DFT results

We ran r2SCAN on BiBO3 (space group P213, No. 198) and found that its ε_∞ (r2SCAN) is 2.55.
When NaSr2Ir6B6 (space group Fddd) is calculated with r2SCAN, the volume per atom is 15.0 Å3/atom.
We ran r2SCAN on Zr6IrTe2 (space group P-62m) and found that its crystal density is 8.42 g/cm^3, its decomposition energy (negative if stable) is -33 meV per atom, its cohesive energy is 5.87 eV/atom and its electronic DOS g(E_F) is 0.56 per eV per atom.
When Gd5Ru2O12 (space group C2/m, No. 12) is calculated with r2SCAN, the shear modulus μ is 69 GPa and the tensile modulus is 182 GPa.
When Ba5BiMo4O8F21 (space group P1, No. 1) is calculated with r2SCAN, the bulk elastic modulus is 37 GPa.
We ran r2SCAN on TiGe2O4 (space group P42/mbc, No. 135) and found that its crystal density is 4.42 g/cm^3, its decomposition energy (negative if stable) is 89 meV per atom and its cohesive energy is 5.52 eV/atom.
When LaAg2VO5 (space group I4/mcm, No. 140) is calculated with PBEsol, the volume per atom is 14.2 Å3/atom.
When KAl7Si2F30 (space group R-3) is calculated with r2SCAN, the crystal density is 3.09 g/cm^3, the decomposition energy (negative if stable) is 24 meV per atom and the cohesive energy is 5.25 eV/atom.
When PaB2C (space group Pmma, No. 51) is calculated with r2SCAN, the volume per atom is 11.3 Å3/atom.
We ran evGW0 from r2SCAN on cubic RbMgCl3 and found that its smallest direct gap from eigenvalue self-consistent GW0 is 8.63 eV.
When BaGaThTiN3 (space group Cmcm, No. 63) is calculated with r2SCAN, the ΔH_f is -1.43 eV/atom.
We ran r2SCAN on half-Heusler NiZnSb and found that its volume per atom is 17.0 Å3/atom.
We ran r2SCAN on Ta3Zn2N2 (space group P63/mmc, No. 194) and found that its volume per atom is 13.0 Å3/atom.
We ran r2SCAN+rVV10 on Sc9Sn2N8 (space group P-3m1, No. 164) and found that its crystal density is 4.99 g/cm^3, its decomposition energy (negative if stable) is 31 meV per atom, its cohesive energy is 6.33 eV/atom and its electronic DOS g(E_F) is 0.21 per eV per atom.
We ran r2SCAN on AlVO4 (space group P3121, No. 152) and found that its bulk elastic modulus is 13 GPa.
When Rb2SeS4 (space group C2, No. 5) is calculated with HSE06+D3, the volume per atom is 30.1 Å3/atom.
We ran r2SCAN+U+rVV10 on PbBiMn2AlO8 (space group Cm) and found that its maximum local magnetic moment is 2.59 μ_B, its magnetization is 0.00 T and its energetic preference for ferromagnetism over the lowest-lying alternative ordering is -3 meV per magnetic atom.
We ran r2SCAN+rVV10 on the (10-10) face of HoErTaB6 (space group P-6m2, No. 187) and found that its surface energy γ is 2.69 J m-2.
When the (11-26) face of minrecordite CaZn(CO3)2 is calculated with r2SCAN (remark: perhaps lowered by a distortion), the surface energy γ is 0.66 J m-2.
When the (100) face of CoNiSi2 (space group Pmn21, No. 31) is calculated with r2SCAN, the workfunction is 4.69 eV.
In experiments on PbMoO4 (I41/a), the volume is 14.88 Å³/atom (diffraction). We ran r2SCAN on PbMoO4 (space group I41/amd, No. 141) and found that its volume per atom is 17.1 Å3/atom.
We ran optB86b-vdW on Zr2TeI2 (space group R-3m, No. 166) and found that its volume per atom is 27.9 Å3/atom.
When the (111) face of Co2WAl (space group Fm-3m, No. 225) is calculated with r2SCAN, the surface energy γ is 2.69 J m-2.
When RaGeO3 (space group R-3m) is calculated with HSE06, the calculated VBM–CBM gap is 3.21 eV.